Computed values

r2SCAN run on Ni2ZrAl [Fm-3m] finished: cell volume per atom = 14.1 Å³/atom
r²SCAN+U run on Mo2VO6 [P4_2/mnm] finished: cell volume per atom = 11.0 Å³/atom
r2SCAN run on Sn2ZnCdCu4S8 [P-42m] finished: cell volume per atom = 20.5 Å³/atom
rev-vdW-DF2 run on AuCsSe [Cmcm] finished: cell volume per atom = 35.8 Å³/atom [lab value: volume 35.34 Å³/atom (diffraction)]
r2SCAN run on CdNaSbS3 [C2/c] finished: cell volume per atom = 23.6 Å³/atom
r2SCAN run on Al2ZnLi3 [I4_1/amd] finished: cell volume per atom = 15.1 Å³/atom
HSE06 run on Al2BaSb2O7 [R32] finished: cell volume per atom = 17.3 Å³/atom
r2SCAN run on Ga10NiY3 [Pmmm] finished: cell volume per atom = 18.7 Å³/atom
r2SCAN run on CuLa2RbS4 [Cmcm] finished: cell volume per atom = 26.5 Å³/atom
r2SCAN run on MgCaSiO4 olivine finished: cell volume per atom = 12.1 Å³/atom [lab value: volume 12.24 Å³/atom (diffraction)]
r2SCAN run on Sr2CrTaO6 [Fm-3m] finished: cell volume per atom = 12.3 Å³/atom
r2SCAN run on MoZnSr2O6 [P2_1/c] finished: cell volume per atom = 12.4 Å³/atom [lab value: MoZnSr2O6 (I4/m): volume 12.46 Å³/atom (diffraction)]
r2SCAN run on defect chalcopyrite CdIn2Te4 [I-4] finished: cell volume per atom = 36.4 Å³/atom [lab value: volume 34.10 Å³/atom (diffraction)]
r2SCAN run on GaCoMnV [F-43m] finished: cell volume per atom = 12.3 Å³/atom
r²SCANh run on Sr6CaHf(BO3)6 [R-3] finished: cell volume per atom = 12.7 Å³/atom
vdW-DF3-opt2 run on GaBa2 [I4/mmm] finished: cell volume per atom = 41.0 Å³/atom
r2SCAN run on La7Pt3 [P63mc] finished: cell volume per atom = 30.7 Å³/atom
r2SCAN run on CuRhLa [Imma] finished: cell volume per atom = 18.3 Å³/atom
r2SCAN run on ZrLu2N2 [Immm] finished: cell volume per atom = 15.6 Å³/atom
r²SCAN+rVV10 run on Bi4(P2Se6)3 [P-1] finished: cell volume per atom = 26.6 Å³/atom [lab value: volume 26.32 Å³/atom (293 K, diffraction)]
r²SCAN+D4 run on alpha-LiNH2 [I-4] finished: cell volume per atom = 7.7 Å³/atom [lab value: volume 8.13 Å³/atom (diffraction)]
r2SCAN run on Al3Zr3N [Fd-3m] finished: cell volume per atom = 16.5 Å³/atom
HSEsol run on schafarzikite-type ZnSb2O4 finished: cell volume per atom = 15.0 Å³/atom [lab value: volume 15.28 Å³/atom (diffraction)]
r2SCAN run on ReLi4O5 [I4/m] finished: cell volume per atom = 8.6 Å³/atom
rev-vdW-DF2 run on ordered MoTe1.5Se0.5 [P3m1] finished: cell volume per atom = 24.1 Å³/atom
r2SCAN run on PdSm4O7 [P-1] finished: cell volume per atom = 14.3 Å³/atom
r2SCAN run on TaZrSi [Pnma] finished: cell volume per atom = 17.9 Å³/atom
r²SCAN+rVV10 run on Bi2MgLa [P4/nmm] finished: cell volume per atom = 29.8 Å³/atom
r²SCAN+rVV10 run on Ba2Si3O8 [P21/c] finished: cell volume per atom = 15.5 Å³/atom [lab value: volume 15.64 Å³/atom (diffraction)]
r2SCAN run on HfNbPt6 [P63/mmc] finished: cell volume per atom = 15.9 Å³/atom
optB86b-vdW run on ScSe3 [P2_1/m] finished: cell volume per atom = 23.1 Å³/atom
r²SCAN+rVV10 run on Hg3ZrS2Cl6 [P21/c] finished: cell volume per atom = 25.9 Å³/atom [lab value: volume 26.16 Å³/atom (diffraction)]